Mn3NdBa4O12 (No. 166) / r2SCAN+U / Ba root mean square displacement (1D RMSD) at 298 K 0.100 Å / Nd root mean square displacement (1D RMSD) at 298 K 0.074 Å / Mn root mean square displacement (1D RMSD) at 298 K 0.074 Å / O root mean square displacement (1D RMSD) at 298 K 0.114 Å
SrB2S4 (No. 66) / r2SCAN / Sr root mean square displacement (1D RMSD) at 0 K 0.045 Å / B root mean square displacement (1D RMSD) at 0 K 0.059 Å / S root mean square displacement (1D RMSD) at 0 K 0.050 Å
InAl3B4O12 (No. 155) / r2SCAN / k²_max (thickness-shear mode) 1.4 % / maximum e31,f of a clamped film 0.58 C m⁻² / maximum piezoelectric energy-harvesting figure of merit (FOM) 4.1 GPa
Zn2HgSe3 (No. 9) / r2SCAN+rVV10 and r2SCAN / elastic modulus c44 19.6 GPa / elastic modulus c55 19.3 GPa / elastic modulus c66 26.2 GPa / elastic modulus c15 9.1 GPa / elastic modulus c25 -8.5 GPa / elastic modulus c35 0.4 GPa
CaNi3P4O14 (No. 14) / r2SCAN+U / vib. free energy (50 K) 92 meV/atom / vib. free energy (100 K) 91 meV/atom / vib. free energy (200 K) 84 meV/atom / vib. free energy (298 K) 71 meV/atom / vib. free energy (600 K) 0.0 meV/atom / vib. free energy (1000 K) -146 meV/atom
chalcopyrite CuBS2, electron transport / r2SCAN with spin–orbit coupling / maximum PF/τ at 300 K 11 ×10¹⁰ W/(m K² s) / maximum PF/τ at 600 K 34 ×10¹⁰ W/(m K² s) / maximum PF/τ at 900 K 59 ×10¹⁰ W/(m K² s)
Cd2SrP2 (No. 164) / r2SCAN with spin–orbit coupling / a-axis electrical conductivity per relaxation time σ/τ of the undoped material at 600 K 4.8e-05 ×10¹⁸ per Ω m s / a-axis electrical conductivity per relaxation time σ/τ of the undoped material at 900 K 0.0053 ×10¹⁸ per Ω m s / c-axis electrical conductivity per relaxation time σ/τ of the undoped material at 600 K 1.4e-05 ×10¹⁸ per Ω m s / c-axis electrical conductivity per relaxation time σ/τ of the undoped material at 900 K 0.0017 ×10¹⁸ per Ω m s
β-anhydrous magnesium sulfate / r2SCAN (remark: without LO-TO splitting) / highest phonon wavenumber at q = 0 (without LO–TO splitting) 1304 cm^-1; vs observed: highest zone-centre phonon 1256 cm⁻¹ (powder, Raman spectroscopy)
Sc2CuAgO4 (No. 187) / r2SCAN (remark: signs depend on the cell's orientation) / piezoelectric constant e22 -0.03 C m⁻²
Hf2TeS6 (No. 12), hole transport / HSE06 with spin–orbit coupling / maximum PF/τ at 300 K 15 ×10¹⁰ W/(m K² s) / maximum PF/τ at 600 K 29 ×10¹⁰ W/(m K² s) / maximum PF/τ at 900 K 36 ×10¹⁰ W/(m K² s)
IrPtBaO6 (No. 149) / r2SCAN and HSE06 / high-frequency dielectric constant 6.76 / ionic dielectric constant ε_ion 6.59 / real part of the refractive index 2.60 / linear birefringence 0.929 / R (below Eg) 0.198 / electronic polarizability volume 21.7 Å³ per formula unit
hafnium(IV) sulfide (HfS2) (No. 166), hole transport / HSE06 with spin–orbit coupling / thermoelectric power (TEP) at 300 K with doping of 1e+18 per cubic centimetre 607 uV/K / thermoelectric power (TEP) at 300 K with doping of 1e+19 per cubic centimetre 409 uV/K / thermoelectric power (TEP) at 300 K with doping of 1e+20 per cubic centimetre 214 uV/K / thermoelectric power (TEP) at 300 K with doping of 1e+21 per cubic centimetre 53 uV/K
iridium(IV) fluoride (IrF4) (No. 43) / HSE06 / high-frequency dielectric constant 2.96 / real part of the refractive index 1.72 / linear birefringence 0.153 / R (below Eg) 0.070 / electronic polarizability volume 6.04 Å³ per formula unit
AlY3C (No. 221) / r2SCAN with spin–orbit coupling (remark: The undoped crystal's own electrons and holes change the coefficient by 10 μV/K or more up to 10²⁰ per cm³ at 300 K, up to 10²¹ at 600 K and up to 10²¹ at 900 K, and the second set's often at heavier doping and lower temperature too. Those values, of which some even have their sign reversed, hang on the overlap, and on giving electrons and holes the same relaxation time. r2SCAN can close a real gap. HSE06 gives these bands no gap) / undoped Seebeck coefficient α at 300 K (scattering rate ∝ DOS) 7 uV/K / undoped Seebeck coefficient α at 600 K (scattering rate ∝ DOS) -8 uV/K / undoped Seebeck coefficient α at 900 K (scattering rate ∝ DOS) -27 uV/K
Bi2LaLi3 (No. 164) / r2SCAN / Fröhlich polaron constant α of conduction electrons 0.540 / polaron binding energy for electrons 12 meV / polaron effective mass m*p (electron) 0.35 m_e / Fröhlich electron-phonon coupling parameter for holes 0.722 / h⁺ polaron binding energy 15 meV / hole effective mass including the polaron correction 0.47 m_e
wadsleyite (dimagnesium silicate) / r2SCAN / rms displacement of Mg along the a axis at 298 K 0.064 Å / Mg rms displacement from equilibrium along b, ⟨u_b²⟩^(1/2), at 298 K 0.063 Å / Mg c-axis RMS displacement at 298 K 0.069 Å / rms displacement of Si along the a axis at 298 K 0.052 Å / Si rms displacement from equilibrium along b, ⟨u_b²⟩^(1/2), at 298 K 0.052 Å / Si c-axis RMS displacement at 298 K 0.054 Å